DFT results

Task: estimate the r²SCAN+rVV10 shifted to the HSE06 gap result for RbCrSnS4 (space group Pm).
Answer: refractive index at long wavelengths 2.40, electronic permittivity 5.77, refractive index at 589 nm 2.61, birefringence at long wavelengths 0.270, birefringence at 589 nm 0.408 and onset of direct absorption at 1 per μm 2.59 eV

Task: estimate the r²SCAN+rVV10 shifted to the HSE06 gap result for C12H20O5 (space group C2).
Answer: refractive index at long wavelengths 1.61, electronic permittivity 2.60, refractive index at 589 nm 1.63, birefringence at long wavelengths 0.101, birefringence at 589 nm 0.111 and Abbe number 54

Q: What does r²SCAN shifted to the HSE06 gap give for monoclinic RbYHg2F8 (space group C2/m)?
A: The refractive index at long wavelengths is 1.59, the electronic permittivity is 2.53, the refractive index at 589 nm is 1.61, the birefringence at long wavelengths is 0.014, the birefringence at 589 nm is 0.016 and the Abbe number is 47.

Q: What does r²SCAN shifted to the HSE06 gap give for monoclinic MnZrS3 (space group P21/m)?
A: The refractive index at long wavelengths is 3.11, the electronic permittivity is 9.68, the refractive index at 589 nm is 3.64, the birefringence at long wavelengths is 0.125, the birefringence at 589 nm is 0.184 and the onset of direct absorption at 1 per μm is 1.56 eV.

Q: What does r²SCAN+rVV10 shifted to the HSE06 gap give for K2HgBr4 (space group Pbam)?
A: The refractive index at long wavelengths is 1.86, the electronic permittivity is 3.45, the refractive index at 589 nm is 1.93, the birefringence at long wavelengths is 0.091, the birefringence at 589 nm is 0.109 and the Abbe number is 16.

Task: estimate the r²SCAN shifted to the HSE06 gap with spin–orbit coupling result for Bi3SCl7 (space group P3m1).
Answer: refractive index at long wavelengths 2.28, electronic permittivity 5.18, refractive index at 589 nm 2.45, birefringence at long wavelengths 0.122, birefringence at 589 nm 0.162 and Abbe number 7.9

Task: estimate the r²SCAN+rVV10 shifted to the HSE06 gap result for tetragonal K5AgO2Se (space group P4/mmm).
Answer: refractive index at long wavelengths 1.77, electronic permittivity 3.13, refractive index at 589 nm 1.84, birefringence at long wavelengths 0.082, birefringence at 589 nm 0.103 and Abbe number 14

Experiment gives Sn0.25Pb0.75Te (alloy, Fm-3m) an electronic permittivity of 38 (film, 300 K, infrared reflectivity).
Task: estimate the r²SCAN+rVV10 shifted to the HSE06 gap result for Pb3SnTe4 (space group Pmn21).
Answer: refractive index at long wavelengths 3.82, electronic permittivity 14.6, refractive index at 589 nm 4.69, birefringence at long wavelengths 1.177, birefringence at 589 nm 2.339 and onset of direct absorption at 1 per μm 1.19 eV

Q: What does r²SCAN+U shifted to the HSE06 gap give for La2NiOsO6 (space group R-3)?
A: The refractive index at long wavelengths is 2.38, the electronic permittivity is 5.65, the refractive index at 589 nm is 2.20, the birefringence at long wavelengths is 0.006, the birefringence at 589 nm is 0.023 and the onset of direct absorption at 1 per μm is 1.96 eV.

Task: estimate the r²SCAN shifted to the HSE06 gap result for Cs2CaZnF6 (space group P-3m1).
Answer: refractive index at long wavelengths 1.46, electronic permittivity 2.12, refractive index at 589 nm 1.46, birefringence at long wavelengths 0.018, birefringence at 589 nm 0.019 and Abbe number 88

Q: What does r²SCAN shifted to the HSE06 gap give for Nd2Cu2O5 (space group Pbam)?
A: The refractive index at long wavelengths is 2.38, the electronic permittivity is 5.66, the refractive index at 589 nm is 2.53, the birefringence at long wavelengths is 0.268, the birefringence at 589 nm is 0.365 and the Abbe number is 10.

Task: estimate the r²SCAN+rVV10 shifted to the HSE06 gap result for tetragonal SrLa2Te4 (space group I-42d).
Answer: refractive index at long wavelengths 3.01, electronic permittivity 9.06, refractive index at 589 nm 3.66, birefringence at long wavelengths 0.002, birefringence at 589 nm 0.010 and onset of direct absorption at 1 per μm 2.13 eV

Task: estimate the r²SCAN+rVV10 shifted to the HSE06 gap result for CaReBr6 (space group R-3).
Answer: refractive index at long wavelengths 2.15, electronic permittivity 4.61, refractive index at 589 nm 2.30, birefringence at long wavelengths 0.021, birefringence at 589 nm 0.046 and onset of direct absorption at 1 per μm 2.62 eV

Q: What does r²SCAN shifted to the HSE06 gap give for Sr3Sc2MoO9 (space group C2/m)?
A: The refractive index at long wavelengths is 2.16, the electronic permittivity is 4.66, the refractive index at 589 nm is 2.26, the birefringence at long wavelengths is 0.006, the birefringence at 589 nm is 0.013 and the Abbe number is 14.

Task: estimate the r²SCAN shifted to the HSE06 gap result for Ag2CdGeS4 (space group I-42m).
Answer: refractive index at long wavelengths 2.47, electronic permittivity 6.11, refractive index at 589 nm 2.70, birefringence at long wavelengths 0.078, birefringence at 589 nm 0.256 and onset of direct absorption at 1 per μm 1.68 eV

In experiments on Rb2MnF6 (hexagonal, K2MnF6 type, P63mc), the refractive index is 1.5 (approximate, mean of weakly birefringent crystal).
Task: estimate the r²SCAN+U shifted to the HSE06 gap result for cubic Rb2MnF6.
Answer: refractive index at long wavelengths 1.52, electronic permittivity 2.30, refractive index at 589 nm 1.53, Abbe number 47, onset of direct absorption at 1 per μm 5.97 eV and theoretical onset above band gap 0.23 eV

Task: estimate the r²SCAN shifted to the HSE06 gap result for Sr5Ga6O14 (space group P21/c).
Answer: refractive index at long wavelengths 1.76, electronic permittivity 3.11, refractive index at 589 nm 1.79, birefringence at long wavelengths 0.025, birefringence at 589 nm 0.025 and Abbe number 43

Q: What does r²SCAN+rVV10 shifted to the HSE06 gap give for monoclinic C3H4N4O2 (space group P21/c)?
A: The refractive index at long wavelengths is 1.64, the electronic permittivity is 2.70, the refractive index at 589 nm is 1.66, the birefringence at long wavelengths is 0.195, the birefringence at 589 nm is 0.205 and the Abbe number is 53.

Task: estimate the r²SCAN shifted to the HSE06 gap result for tetragonal LiAgZnF6 (space group P42nm).
Answer: refractive index at long wavelengths 1.89, electronic permittivity 3.55, refractive index at 589 nm 2.08, birefringence at long wavelengths 0.008, birefringence at 589 nm 0.095 and Abbe number 3.6

Task: estimate the r²SCAN+U+rVV10 shifted to the HSE06 gap result for monoclinic PdCrBr6 (space group C2/m).
Answer: refractive index at long wavelengths 2.53, electronic permittivity 6.39, refractive index at 589 nm 2.13, birefringence at long wavelengths 0.574, birefringence at 589 nm 0.592 and onset of direct absorption at 1 per μm 1.38 eV

Task: estimate the r²SCAN+rVV10 shifted to the HSE06 gap result for Ag2HgSiTeSe3 (space group Cm).
Answer: refractive index at long wavelengths 2.96, electronic permittivity 8.76, refractive index at 589 nm 3.27, birefringence at long wavelengths 0.074, birefringence at 589 nm 0.406 and onset of direct absorption at 1 per μm 0.98 eV

Q: What does r²SCAN+U shifted to the HSE06 gap give for tetragonal CaZn2MnF8 (space group I-4)?
A: The refractive index at long wavelengths is 1.51, the electronic permittivity is 2.28, the refractive index at 589 nm is 1.52, the birefringence at long wavelengths is 0.009, the birefringence at 589 nm is 0.009 and the Abbe number is 81.

Task: estimate the r²SCAN shifted to the HSE06 gap result for K3Na2TlF6 (space group C2/m).
Answer: refractive index at long wavelengths 1.54, electronic permittivity 2.37, refractive index at 589 nm 1.56, birefringence at long wavelengths 0.028, birefringence at 589 nm 0.038 and Abbe number 33

Q: What does r²SCAN+rVV10 shifted to the HSE06 gap give for monoclinic C8H15Cl3N2O4 (space group P21)?
A: The refractive index at long wavelengths is 1.64, the electronic permittivity is 2.68, the refractive index at 589 nm is 1.65, the birefringence at long wavelengths is 0.056, the birefringence at 589 nm is 0.060 and the Abbe number is 58.